[DFT-PBE] Ta5Al2C3 (space group R-3m, no. 166): cell parameter a = 3.100 Å, c-axis length = 49.87 Å, mass density = 11.94 g/cm³, average nearest-neighbour interatomic distance = 2.327 Å, minimum first-shell coordination distance d_min of Ta = 2.183 Å, longest Ta–neighbour distance in the first coordination sphere = 2.223 Å
[DFT-PBEsol] Ga3As2Sb (space group F222, no. 22), I-4m2 configuration: cell parameter a = 5.816 Å, cell parameter along the b axis = 5.817 Å, c-axis length = 17.44 Å, mass density = 5.413 g/cm³, average nearest-neighbour interatomic distance = 2.499 Å
[PBE+U] Ca2FeNi3O8 (space group Pc, no. 7): cell parameter a = 5.724 Å, cell parameter along the b axis = 5.237 Å, c-axis length = 12.35 Å, β angle of the conventional unit cell = 116.6 deg
[DFT-PBE] Zr9CoNi6Tl14 (space group Fm-3m, no. 225): cell parameter a = 13.61 Å
[DFT-r2SCAN] gallium(II) sulfide, sheet: cell parameter a = 3.597 Å, average nearest-neighbour interatomic distance = 2.335 Å, thickness between the outermost atoms = 4.573 Å
[DFT-PBEsol] LiFe2ZnAs2 (space group Pmma), +1% biaxial strain in the (001) plane: cell parameter a = 5.487 Å, cell parameter along the b axis = 5.487 Å, c-axis length = 5.628 Å, mass density = 6.543 g/cm³, average nearest-neighbour interatomic distance = 2.403 Å, minimum first-shell coordination distance d_min of As = 2.333 Å
[PBE+U] V8Co2O15F5 (space group Amm2, no. 38): cell parameter a = 15.07 Å, cell parameter along the b axis = 6.383 Å, c-axis length = 6.774 Å
[PBE+U] Li2MnSnO4 (space group Imma): cell parameter a = 6.179 Å, cell parameter along the b axis = 6.245 Å, c-axis length = 8.968 Å
[DFT (LDA)] Ta6AgAl (space group Pm-3, no. 200): cell parameter a = 5.121 Å, mass density = 15.10 g/cm³, average nearest-neighbour interatomic distance = 2.625 Å, minimum first-shell coordination distance d_min of Al = 2.859 Å, longest Al–neighbour distance in the first coordination sphere = 2.859 Å
[DFT-PBE] PbSiGe2 (space group R3m, no. 160), +1.6% strain applied along the [0001] axis: cell parameter a = 4.213 Å, c-axis length = 21.45 Å, mass density = 5.749 g/cm³, average nearest-neighbour interatomic distance = 2.527 Å, minimum first-shell coordination distance d_min of Ge = 2.433 Å, longest Ge–neighbour distance in the first coordination sphere = 2.810 Å
[DFT-PBE] La3Tl (space group Pm-3m, no. 221): cell parameter a = 5.083 Å, mass density = 7.854 g/cm³, average nearest-neighbour interatomic distance = 3.594 Å [measured: a = 5.13 Å (diffraction)]
[DFT-r2SCAN] Si6GeC5 (space group P31m, no. 157), -1.5% strain applied along the [11-20] axis: cell parameter a = 5.549 Å, c-axis length = 5.282 Å, mass density = 3.584 g/cm³, average nearest-neighbour interatomic distance = 1.927 Å, minimum first-shell coordination distance d_min of Si = 1.865 Å, longest Si–neighbour distance in the first coordination sphere = 1.967 Å
[PBE+U] Ca3V2O7 (space group Cmc21, no. 36): cell parameter a = 18.95 Å, cell parameter along the b axis = 5.488 Å, c-axis length = 5.568 Å
[DFT-PBEsol] Ba3PbNb2O9 (space group P63/mmc, no. 194), +1% (0001) biaxial strain: cell parameter a = 6.025 Å, c-axis length = 15.97 Å, mass density = 6.278 g/cm³, average nearest-neighbour interatomic distance = 2.156 Å, minimum first-shell coordination distance d_min of O = 1.879 Å, longest O–neighbour distance in the first coordination sphere = 2.154 Å
[DFT-PBE] Fe7Ge4 (space group P-6m2, no. 187): cell parameter a = 4.064 Å, c-axis length = 9.945 Å, mass density = 7.956 g/cm³, average nearest-neighbour interatomic distance = 2.392 Å, minimum first-shell coordination distance d_min of Ge = 2.346 Å, longest Ge–neighbour distance in the first coordination sphere = 2.675 Å
[DFT-PBE] BaPbTiSnO6 (space group P42/mmc, no. 131), -1.6% strain applied along the [001] axis: cell parameter a = 5.785 Å, c-axis length = 8.018 Å, mass density = 7.513 g/cm³, average nearest-neighbour interatomic distance = 2.162 Å, minimum first-shell coordination distance d_min of Ti = 1.951 Å, longest Ti–neighbour distance in the first coordination sphere = 1.996 Å
[DFT-PBE] ErCoGe (space group Pnma, no. 62): cell parameter a = 6.834 Å, cell parameter along the b axis = 4.214 Å, c-axis length = 7.136 Å
[DFT-PBEsol] TaWC2 (space group P3m1, no. 156): cell parameter a = 3.257 Å, c-axis length = 5.722 Å, mass density = 12.29 g/cm³, average nearest-neighbour interatomic distance = 2.023 Å
[DFT-PBE] Ga2Al2SnO8 (space group C2/m, no. 12): cell parameter a = 12.01 Å, cell parameter along the b axis = 3.068 Å, c-axis length = 9.607 Å, mass density = 4.950 g/cm³, average nearest-neighbour interatomic distance = 1.889 Å, β angle of the conventional unit cell = 123.5 deg
[DFT-PBEsol] TiMoAlC (space group P-3m1, no. 164), +2% (0001) biaxial strain: cell parameter a = 3.081 Å, c-axis length = 13.27 Å, mass density = 5.565 g/cm³, average nearest-neighbour interatomic distance = 2.275 Å, minimum first-shell coordination distance d_min of Ti = 2.107 Å, longest Ti–neighbour distance in the first coordination sphere = 2.107 Å
[DFT-PBEsol] Cs2NaMnF6 (space group Fm-3m, no. 225): cell parameter a = 8.669 Å, mass density = 4.667 g/cm³, average nearest-neighbour interatomic distance = 2.218 Å [measured: a = 8.762 Å (cubic elpasolite, high-pressure form)]
[DFT-PBE] Pb4S3Se (space group R-3m, no. 166): cell parameter a = 4.284 Å, c-axis length = 41.98 Å, mass density = 7.494 g/cm³, average nearest-neighbour interatomic distance = 3.020 Å, minimum first-shell coordination distance d_min of S = 3.009 Å, longest S–neighbour distance in the first coordination sphere = 3.012 Å
[PBE+U] RbScCoF6 (space group Imma, no. 74): cell parameter a = 7.436 Å, cell parameter along the b axis = 7.707 Å, c-axis length = 10.86 Å
[DFT (LDA)] SnSi2O6 (space group C2, no. 5), +1% strain applied along the [100] axis: cell parameter a = 9.125 Å, cell parameter along the b axis = 4.755 Å, c-axis length = 5.589 Å, mass density = 3.710 g/cm³, average nearest-neighbour interatomic distance = 1.654 Å, minimum first-shell coordination distance d_min of Si = 1.614 Å